- tetragonal lanthanum copper oxyselenide (space group P4/nmm), Sr_La defect, 25% Sr doping: r2SCAN lattice constant a 4.073 Å, lattice constant c 8.999 Å, mean distance from the doped site to its 4 nearest neighbours 2.461 Å, change in volume per atom 3.036 %
- orthorhombic AgCl2Cs (space group Cmcm), (001) facet, t_film = 11.6 Å: PBE ionization potential 5.48 eV
- TaFeP (space group Pnma), (001) surface, 13.7 Å film: LDA (remark: doubtful: it includes the strain energy of another functional's geometry) surface energy 3.70 J/m²
- rhombohedral Sb2Se2Te (space group R3m), neutral Va_Te defect, biaxial ε∥ = +3% on (0001), 35 atoms/cell: r2SCAN+rVV10 theoretical widest gap near the Fermi level 0.230 eV, theoretical gap between filled and empty levels 0.230 eV
- CdI2-type platinum(IV) selenide, two-dimensional crystal, 1-layer: r2SCAN ionization potential 5.95 eV
- anatase hafnium(IV) oxide, neutral Va_O defect, hafnium-rich, 30 atoms/cell: PBE (remark: doubtful: it includes the strain energy of another functional's geometry) formation energy 1.30 eV
- double perovskite CaO6Sr2Te, N_O defect (site 3 of 3), 8.33% N doping: LDA net spin moment of the cell 1 μB, largest spin moment on one atom 0.575 μB
- Pt2SSe3 (space group Pm), sheet, 2 layers: LDA (remark: doubtful) ionization potential 5.64 eV
- W3Cr2MoN6 (space group R3): PBEsol density of states within about 0.4 eV of the Fermi level 0.620 states/eV per atom
- Li2CaGeSO3 (space group Cm), Sb substituting for Ge, 1 in 4: PBE+D3(BJ) theoretical widest gap near the Fermi level 1.737 eV, theoretical gap between filled and empty levels 0.350 eV
- rhombohedral dibismuth tritelluride (space group R-3m), two-dimensional crystal, 2L: HSE06@PBE theoretical band gap 0.84 eV [measured: Bi2Te3 (rhombohedral tetradymite, R-3m): band gap = 0.14 eV (film, 10 layers, 300 K, ARPES)]
- Si5GeN8 (space group Cc), B substituting for Si (site 2 of 5), 1 in 10: r2SCAN lattice constant a 7.759 Å, lattice constant b 13.45 Å, lattice constant c 5.632 Å, mean distance from the doped site to its 4 nearest neighbours 1.597 Å, change in volume per atom -2.208 %
- tetragonal zirconium titanate (space group I-4m2), neutral Ti_Zr defect, cell size N_atoms = 30: LDA theoretical widest gap near the Fermi level 2.239 eV, theoretical gap between filled and empty levels 2.239 eV [measured: undoped ZrTiO4 (alloy, Pbcn): band gap = 3.65 eV (diffuse reflectance at room temperature)]
- CaCl2 (space group Fm-3m), (111) surface, 11.5 Å film: PBEsol surface energy 0.19 J/m²
- Nb2C (space group P-3m1), P substituting for C, 1 in 9: PBE substitution energy 1.03 eV
- GaPt, slab cut parallel to the (001) plane, thickness of about 8 Å, with substitution of the outermost Pt by Co: r2SCAN theoretical band gap 0.00 eV
- trigonal AlGa5N6 (space group P31m), (10-10) facet, t_film = 9.5 Å: HSE06@PBE theoretical band gap 3.35 eV
- 3C-carborundum, (110) facet, 4.6 Å thick hydrogen-passivated film: PBE theoretical smallest direct gap 2.875 eV [measured: bulk SiC (3C, F-43m): smallest direct gap = 6.0 eV (298 K)]
- WC-type tantalum(III) nitride, C_N defect, 1 of 18 replaced: PBEsol substitution energy 1.87 eV
- rhombohedral Al3O6Ti (space group R3): PBEsol density 4.117 g/cm³, mean distance to the nearest neighbour 1.880 Å, lattice constant a 4.874 Å, lattice constant c 13.22 Å, mean distance from Al to its 6 nearest neighbours 1.928 Å, mean distance from Ti to its 6 nearest neighbours 2.042 Å
- trigonal Al4AsP4Sb3Tl4 (space group P3m1): PBEsol volume 26.9 Å³ per atom
- MoSi2-type CuHf2 (space group I4/mmm), neutral O_i defect, hafnium-rich, 27 atoms/cell: PBEsol formation energy -4.42 eV
- ScSbSe2Te (space group R3m), sheet, 1 layer: PBE+D3(BJ) mean distance to the nearest neighbour 2.800 Å, height between the outermost atoms 6.679 Å, lattice constant a 4.005 Å
- monoclinic AsGa5Sb4 (space group Cm), (010) facet, t_film = 4.3 Å: PET-OMat-S (machine-learned potential) surface energy 0.38 J/m²